Computed values

Compound & Space group & Functional & Volume [Å³ per atom] & measured \\
\hline
LiSi2BN4 & Pc & r2SCAN & 8.3 & - \\
LiGaSnF6 & R3, #146 & r2SCAN & 13.5 & - \\
ScCoSi & P-62m, #189 & r2SCAN & 14.4 & - \\
NiPt3 & P4/mmm, #123 & PBEsol & 13.9 & - \\
Cs2TlMnF6 & I4/mmm, #139 & r2SCAN & 19.5 & - \\
Mn3VF8 & P2 & r2SCAN+U & 12.8 & - \\
Li2PtI6 & P-31m, #162 & r2SCAN+rVV10 & 32.7 & - \\
AlO(OH) (aluminum oxyhydroxide) & R3m, #160 & r2SCAN+rVV10 & 7.8 & AlO(OH) (Pnma): volume = 7.37 Å³/atom (diffraction) \\
Li4CoTiO6 & C2, #5 & r2SCAN+U & 8.4 & - \\
Sr2NiIrO6 & I4/m & r2SCAN+U & 12.2 & - \\
TlAgCuF5 & C2/c, #15 & r2SCAN & 15.5 & - \\
Li2CuTaSe4 & Pma2, #28 & r2SCAN+rVV10 & 26.4 & - \\